First-principles data

## Ru2TiAl (Pmma)
r2SCAN results
formation energy from the elements: -0.81 eV/atom

## Ba10La2Cu3O6N6 (Immm)
r2SCAN results
formation energy from the elements: -1.59 eV/atom

## CaMgB4C4 (P4/nbm)
r²SCAN+rVV10 results
formation energy from the elements: -0.26 eV/atom

## Ti34N41 (Amm2)
r2SCAN results
formation energy from the elements: -1.73 eV/atom

## CaLuAlO4 (Pnma)
HSE06 results
formation energy from the elements: -3.31 eV/atom

## B24SbAs23 (P31m)
r²SCAN+rVV10 results
formation energy from the elements: -0.08 eV/atom

## Zr5AgHg2 (I4/mcm)
r2SCAN results
formation energy from the elements: -0.14 eV/atom

## Ca8Al3 (P1)
r2SCAN results
formation energy from the elements: -0.18 eV/atom

## Fe4Ni5Pt3 (Cmm2)
r2SCAN results
formation energy from the elements: -0.19 eV/atom

## Pd7SnSi2 (I4/mmm)
r2SCAN results
formation energy from the elements: -0.62 eV/atom

## silica sodalite (SiO2) (Im-3m)
r2SCAN results
formation energy from the elements: -3.00 eV/atom
measured: SiO2 (alpha, P3121): formation enthalpy -910.94 kJ/mol (298 K)

## NaZr2S3 (P-3m1)
r2SCAN results
formation energy from the elements: -1.75 eV/atom

## Mg5Sn3P6Te2 (I-43m)
r²SCAN+rVV10 results
formation energy from the elements: -0.53 eV/atom

## Ti9Nb9Zn17Ga37 (C2), no spin
r2SCAN results
formation energy from the elements: -0.33 eV/atom

## CuAl2O4 spinel
r2SCAN results
formation energy from the elements: -2.51 eV/atom
measured: formation enthalpy -1824 kJ/mol (powder, DSC of the reaction with CO)

## In2AlN3 (I-4m2)
r²SCAN+rVV10 results
formation energy from the elements: -0.59 eV/atom